Computed values

r2SCAN run on InTaO3 in Pm-3m finished: bulk modulus B = 206 GPa
r2SCAN+rVV10 run on SrCaN in C2/m, (201) surface finished: surface energy = 0.6 J/m²
band alignment (HSE06, as a correction to r2SCAN+rVV10) run on CsPrBr4(100) slab in P4/nbm, against: GaAs (remark: about 1.3 eV more on a face of like energy; 4f levels left out) finished: HSE06 CBO vs. GaAs at the lowest-energy facet = -0.34 eV, HSE06 limiting barrier height for carriers from GaAs = -0.34 eV
r2SCAN+D4 run on MoTeSe in P-3m1 finished: shear modulus = 30 GPa, E = 72 GPa
PBEsol run on Nb3RuPtB4 in Pmmn finished: density = 10.19 g/cc, energy relative to competing phases = 61 meV atom⁻¹, Fermi-level density of states = 0.46 per eV per atom
DD-RSH-CAM with spin-orbit coupling run on BaCaH4 in P4/nmm finished: calculated DD-RSH-CAM minimum direct gap minus fundamental gap = 0.35 eV
r2SCAN+rVV10 run on HgAl2SiAs4 in I212121 finished: bulk modulus B = 74 GPa
PBEsol run on fluorite-type nickel disilicide(111) slab, treated as non-magnetic finished: work function Φ = 4.6 eV; vs experiment: NiSi2 (Fm-3m): work function 5.03 eV
r2SCAN run on Y3S4 in I4/mmm finished: density = 3.95 g/cc, energy relative to competing phases = 37 meV atom⁻¹, atomization energy per atom = 5.80 eV per atom, Fermi-level density of states = 0.23 per eV per atom
PBEsol run on CaEr3Co7Si7 in P4/nmm finished: shear modulus = 80 GPa, E = 192 GPa
HSE06, as a correction to r2SCAN+rVV10 run on LiAgF6(01-12) slab in R-3, atoms: as cut finished: ionization energy (HSE06) = 11.50 eV, EA (HSE06) = 8.14 eV
RPBE run on Pd2TlP2 in I4/mmm, (001) surface finished: DFT-RPBE adsorption energy E_ads of H = 0.22 eV
r2SCAN+rVV10 run on Bi2Se in P-3m1 finished: formation energy per atom = -0.2 eV per atom
r2SCAN run on HfSi2N4 in P-3m1 finished: bulk modulus B = 101 GPa
r2SCAN+rVV10 run on KV2Mo2O8(AsO4) in P1 finished: maximum magnetic moment on an individual atom = 1.45 μ_B, magnetization = 0.00 T, ferromagnetic stabilization energy relative to the lowest competing magnetic order = -5 meV per magnetic atom
r2SCAN run on LiP3H2 in Cc finished: cell volume per atom = 17 A^3/atom
a learned potential, harmonic, on a structure that the potential relaxed and DFT didn't run on MgGeV2O8 in C2/m finished: minimum optical mode frequency at Γ from a machine-learning force field (MLFF, imaginary modes negative) = 164 cm-1, ω_max(Γ) (MLIP, no LO-TO splitting) = 994 cm-1, minimum phonon frequency over cell-doubling q-points with a machine-learned interatomic potential (negative values denote imaginary frequencies) = 86 cm-1, largest imaginary phonon frequency from a machine-learning potential (given as negative, 0 if none) = 0 cm-1, upper limit of the phonon spectrum predicted by an ML potential = 1057 cm-1, mean phonon frequency ⟨ω⟩ (MLIP) = 434 cm-1
r2SCAN+rVV10 run on Rb2CaBr2F2 in I4/mmm finished: cell volume per atom = 25 A^3/atom
r2SCAN run on FeNiSi2(010) slab in P2_1 finished: surface energy = 1.8 J/m²
r2SCAN run on Ba2YAlO5 in P2_1/m finished: shear modulus = 54 GPa, E = 132 GPa
PBEsol run on Ac3Cu4Si4 in Immm finished: net magnetic moment μ = 0.0 μ_B/atom
r2SCAN run on Zr4MoGe3 in I4/mcm, (321) surface finished: work function Φ = 3.9 eV
r2SCAN+rVV10 run on diboron tetrafluoride in P2_1/c finished: cell volume per atom = 12 A^3/atom; vs experiment: volume 14.07 Å³/atom (diffraction)
HSE06 run on K3Gd3O5NH in Cm finished: calculated smallest direct gap = 4.54 eV, calculated band gap with SOC = 4.41 eV
r2SCAN run on VCrB8 in Pmmm finished: density = 4.14 g/cc, energy relative to competing phases = 79 meV atom⁻¹, atomization energy per atom = 6.03 eV per atom, Fermi-level density of states = 0.21 per eV per atom
PBEsol run on ZrSb2 in I4/mcm finished: density = 7.88 g/cc, energy relative to competing phases = 22 meV atom⁻¹, Fermi-level density of states = 0.13 per eV per atom
HSE06 run on RaSiO3 in C2/c finished: calculated smallest direct gap = 5.75 eV, calculated band gap with SOC = 5.72 eV
r2SCAN+rVV10 run on NaSr4GaAs2Te3(203) slab in P2_1/c finished: VBM depth below vacuum = 4.1 eV
HSE06 run on (CSF4)(C2F4)5 in P1 finished: calculated energy gap = 3.3 eV
r2SCAN run on Ra7Ba25O32(10-11) slab in R-3m finished: surface energy = 0.4 J/m²
HSE06 run on Gd3Si6N11 in P4bm finished: calculated energy gap = 4.2 eV
QSGW run on GaAlTe2 in Cm finished: minimum vertical gap Eg,dir in qsGW = 2.67 eV